crystal & space group & theory & result & measured \\
\hline
NaMgPO₄ & Pna2₁ & r²SCAN+rVV10 & volume 12.6 Å³/atom & NaMgPO4 (P212121): volume 10.93 Å³/atom (diffraction) \\
LiNi₃H₄ & Pm3̄m & PBE & density 6.09 g/cm³; energy above competing phases -19 meV/atom; cohesive energy 3.27 eV/atom; states at Fermi level 0.41 per eV per atom & - \\
YCoBC & P4/nmm & r2SCAN & volume 12.1 Å³/atom & - \\
Ti₂O₃F₂ & Cmmm & r2SCAN & static dielectric constant 46.9 & - \\